Simulation summary

BaGaAlSe4 in P4/nbm | rVV10 (remark: without LO-TO splitting) | highest optical phonon frequency at Γ: 368 cm-1
La₂O₃ in R3̄c | DFT-r2SCAN (remark: without LO-TO splitting) | highest optical phonon frequency at Γ: 515 cm-1 [expt.: La2O3 (P-3m1): highest zone-centre phonon = 408 cm⁻¹ (single crystal, Raman spectroscopy)]
Pb₂PdLaSi in I4mm | PET-MAD-S 1.6 (machine-learned potential) (remark: without LO-TO splitting) | highest optical phonon frequency at Γ: 348 cm-1
AlAg₂BS₄ in I4̄, biaxially strained by +1.5% in the (001) plane, cell otherwise fixed | DFT-r2SCAN (remark: without LO-TO splitting) | highest optical phonon frequency at Γ: 582 cm-1
Al₂MgO₄ spinel in Fd3̄m, (110) in-plane biaxial strain of -2% | DFT-PBEsol (remark: without LO-TO splitting) | highest optical phonon frequency at Γ: 770 cm-1 [expt.: unstrained Al2MgO4 (cubic spinel, Fd-3m): highest zone-centre phonon = 768 cm⁻¹ (single crystal, confocal Raman)]
open-framework Si (Si24), [010] axis strained uniaxially by +0.8% | DFT-PBEsol (remark: without LO-TO splitting) | highest optical phonon frequency at Γ: 523 cm-1 [expt.: unstrained Si (diamond cubic, Fd-3m): highest zone-centre phonon = 520 cm⁻¹ (single crystal, micro-Raman)]
NbZrAs in I4/mmm | DFT-HSE06 (remark: without LO-TO splitting) | highest optical phonon frequency at Γ: 289 cm-1
ScAgCsFrCl₆ in F4̄3m | DFT-PBEsol (remark: without LO-TO splitting) | highest optical phonon frequency at Γ: 293 cm-1
GaYCO in R3̄m, lattice fixed to that of ScGaCO | DFT-r2SCAN (remark: without LO-TO splitting) | highest optical phonon frequency at Γ: 774 cm-1
ordered AlAs₀.₇₅Sb₀.₂₅ in P3m1 | GFN1-xTB (tight binding) (remark: without LO-TO splitting) | highest optical phonon frequency at Γ: 404 cm-1
AlIn3N2PAs in P1 | DFT-HSE06 (remark: without LO-TO splitting) | highest optical phonon frequency at Γ: 650 cm-1
ordered LiCl₀.₇₅Br₀.₂₅ in Pm3̄m, (001) in-plane biaxial strain of -1.2% | DFT-HSE06 (remark: without LO-TO splitting) | highest optical phonon frequency at Γ: 304 cm-1
Cu₃Ba₂ in R3̄m | DFT-HSE06 (remark: without LO-TO splitting) | highest optical phonon frequency at Γ: 119 cm-1
VPdS2 in P-6m2 | DFT-HSE06 (remark: without LO-TO splitting) | highest optical phonon frequency at Γ: 563 cm-1
PbCdAg₂Te₄ in I4̄2m | DFT-PBEsol (remark: without LO-TO splitting) | highest optical phonon frequency at Γ: 147 cm-1
WLuO₄ in P2/c, at 20 gigapascals | DFT-PBEsol (remark: without LO-TO splitting) | highest optical phonon frequency at Γ: 891 cm-1